First-principles data

Ti3GaC (space group Cmcm), dilute Ni solute by DFT (r2SCAN) => heat of solution of Ni -0.42 eV, heat of solution of Ni at saturation 0.43 eV, change of volume by one atom of Ni -4.0 Å³
tetragonal La2Zn7Al intermetallic (space group P-4m2) by DFT (r2SCAN) => energy of formation -0.4 eV/atom
tetragonal SrCu4Sn2 intermetallic (space group I4/mcm) by DFT (PBEsol) => shear modulus 36 GPa, Young's modulus 95 GPa
MgTiN2 (space group R-3m) by G0W0 from r²SCAN, before the exciton => calculated band gap by G0W0, before the exciton 1.33 eV
tetragonal GdRuIn5 intermetallic (space group P4/mmm), (0 0 1) facet by r²SCAN+rVV10 => surface energy 1.2 J/m2
Ti4O (space group Pmmm), (011) surface by DFT (r2SCAN) => surface energy 2.0 J/m2
orthorhombic hafnium zirconium nitride HfZr23N12 (space group Pmm2) by DFT (r2SCAN) => net moment 0.0 μB/atom
tetragonal barium manganese germanide BaMn2Ge2 (space group I4/mmm) by DFT (r2SCAN) => energy of formation -0.5 eV/atom
face-centered cubic Co by DFT (r2SCAN) => largest atomic moment 1.95 μB, magnetisation 1.98 T, size of the spin polarisation at Fermi level 59 %, lead of parallel spins over the best other order 267 meV per magnetic atom; vs observed: saturation magnetisation 1.759 T (γ); Co (cubic close-packed (fcc), nanocrystalline, Fm-3m): ordered moment 1.8 μB (film, 21.6 nm, for Co, 300 K, SQUID magnetometry)
monoclinic iron vanadium selenide Fe2VSe3 (space group P21/c) by hybrid DFT (HSE06) => calculated band gap 1.1 eV
orthorhombic yttrium telluride Y4Te3 (space group Cmmm) by DFT (r2SCAN) => net moment 0.0 μB/atom
cubic lanthanum platinum oxide La2Pt2O7 (space group Fd-3m) by DFT (r2SCAN) => bulk modulus 192 GPa
cubic scandium tin oxide Sc3SnO (space group Pm-3m) by r²SCAN+rVV10 => energy of formation -1.7 eV/atom
monoclinic zirconium aluminum bismuth antimonide ZrAl31Bi16Sb16 (space group C2) by r²SCAN+rVV10 => bulk modulus 51 GPa
HgCd2Te2Se (space group Cm) by r²SCAN+rVV10 => bulk modulus 46 GPa
orthorhombic CdAlBO4 (space group Pnma) by r²SCAN+rVV10 => volume 10 Å³/atom
monoclinic zinc indium telluride Zn3In2Te6 (space group C2) by r²SCAN+rVV10 => net moment 0.0 μB/atom
monoclinic TiNb2 intermetallic (space group C2/m), Ag at infinite dilution by DFT (r2SCAN) => heat of solution of Ag 0.12 eV, heat of solution of Ag at saturation 0.25 eV, change of volume by one atom of Ag -2.3 Å³
Chevrel phase HoMo6Se8 by DFT (r2SCAN) => volume 20 Å³/atom
monoclinic Ga5As3Te3 (space group Cm) by the study of doping limits (r²SCAN, against HSE06's band edges) => p-type doping limit above the valence-band top 0.45 eV, n-type doping limit below the conduction-band bottom -0.14 eV, lower doping limit -0.14 eV
Fe2Al (space group P-3m1) by DFT (r2SCAN) => net moment 1.6 μB/atom
monoclinic La8P4Se3 (space group C2/m) by r²SCAN+rVV10 => calculated band gap 0.0 eV
B20 CoSi by the RPA on the volume (on r²SCAN's orbitals) => volume by the RPA 10.92 Å³ per atom
monoclinic Cd3Se2S (space group Cc), C_i by r²SCAN+rVV10 => binding energy of one added C atom -4.89 eV, volume that one added C atom takes up 16.7 Å³, change of the cell's net moment with one C atom added 2 μB
tetragonal BaAgInSn2 intermetallic (space group I-4m2) by DFT (r2SCAN) => density 6.82 g/cm³, energy above competing phases 36 meV/atom, cohesive energy 3.18 eV/atom, states at Fermi level 0.20 per eV per atom
orthorhombic Fe6SiB2(2 1 1) (space group Immm) by DFT (r2SCAN) => surface energy 2.3 J/m2
orthorhombic gadolinium nickel oxide GdNiO3(1 2 1) (space group Pnma) by DFT (r2SCAN) => adsorption energy of O by r2SCAN 2.25 eV
Mg3HgTe4 (space group P-43m), interstitial P by r²SCAN+rVV10, against HSE06's band edges => defect's acceptor level, above the valence-band top 1.28 eV
monoclinic Pd6AuZn intermetallic (space group C2/m) by DFT (r2SCAN) => bulk modulus 174 GPa
murdochite-type Ni6MnO8 (space group Fm-3m) by r²SCAN+U => bulk modulus 185 GPa
cubic barium holmium bismuth oxide Ba2HoBiO6 (space group Fm-3m) by DFT (r2SCAN) => energy of formation -2.7 eV/atom
pyrite-type ZnSe2(2 0 1) by r²SCAN+rVV10 => surface energy 0.5 J/m2